DFT results

r2SCAN+rVV10 gives Mo₂Sb₂O₁₁ (R32) a B0 of 38 GPa.

r2SCAN meta-GGA gives NbFe₆Ge₆ (Immm) a B0 of 146 GPa.

r2SCAN meta-GGA predicts that vysotskite (PdS) has a B0 of 124 GPa.

r2SCAN meta-GGA predicts that Fe₄BAs₂ (I4/mcm) has a B0 of 121 GPa.

r2SCAN meta-GGA gives CaY₇Si₈Te₂₄ (R3) a B0 of 15 GPa.

r2SCAN meta-GGA gives Zr₂GeSiSe₂ (P-4m2) a B0 of 109 GPa.

r2SCAN meta-GGA predicts that LiTi₂O₂N (P6₃/mmc) has a B0 of 161 GPa.

r2SCAN meta-GGA predicts that TiSiAs (P4/nmm) has a B0 of 134 GPa.

r2SCAN meta-GGA predicts that CaLu2ZrS6 (C2/m) has a B0 of 46 GPa.

r2SCAN meta-GGA predicts that MoRh2Pt6 (P-31m) has a B0 of 277 GPa.

r2SCAN meta-GGA predicts that zircon-type ThGeO₄ has a B0 of 168 GPa. In experiments on it, the bulk modulus is 166 GPa (powder, high-pressure diffraction).

r2SCAN meta-GGA gives ordered Mg₀.₅Zn₀.₅Te (Pna2₁) a B0 of 43 GPa.

r2SCAN meta-GGA predicts that Lu3As5O12 (R3) has a B0 of 74 GPa.

r2SCAN+U predicts that Ca2Fe2O5 (Cmc21) has a B0 of 145 GPa.

r2SCAN+rVV10 gives Ca4PdSe3 (R-3m) a B0 of 52 GPa.

r2SCAN meta-GGA gives V₂O₅ (P-3m1) a B0 of 37 GPa. Measurements on V2O5 (Pmmn) find a bulk modulus of 50 GPa.